Calculated properties

r²SCAN predicts that YCuGe (P63/mmc) has a shear modulus G of 60.1 GPa and a Young's modulus E of 149 GPa.

r²SCAN predicts that Be2MnO3 (Imm2) has a formation energy from the elements of -2.54 eV/atom.

Experiment gives CsGa7 (R-3m) a volume of 22.97 Å³/atom (diffraction). GGA-PBE predicts that CsGa7 (R-3m) has a volume per atom of 24.2 A^3/atom.

r2SCAN+rVV10 gives RbClF4 (I4/mcm) a magnetic moment of 0.00 μB/atom.

r²SCAN gives TcF4 (Cmce) a volumetric mass density of 4.44 g/cm3, a ΔE vs. competing phases of 57 meV per atom and a cohesive energy Ec of 4.27 eV/atom.

In the lab, Ag2O (Pn-3m) shows a band gap of 1.46 eV (p-type). r²SCAN predicts that cuprite-type Ag2O has a theoretical bandgap energy of 0.24 eV.

GGA-PBE predicts that trigonal Cs3Sb2Cl9 (P-3m1) has a magnetic moment of 0.00 μB/atom.

r²SCAN predicts that Gd2Pd5Se2S6 (C222) has a theoretical bandgap energy of 0.45 eV.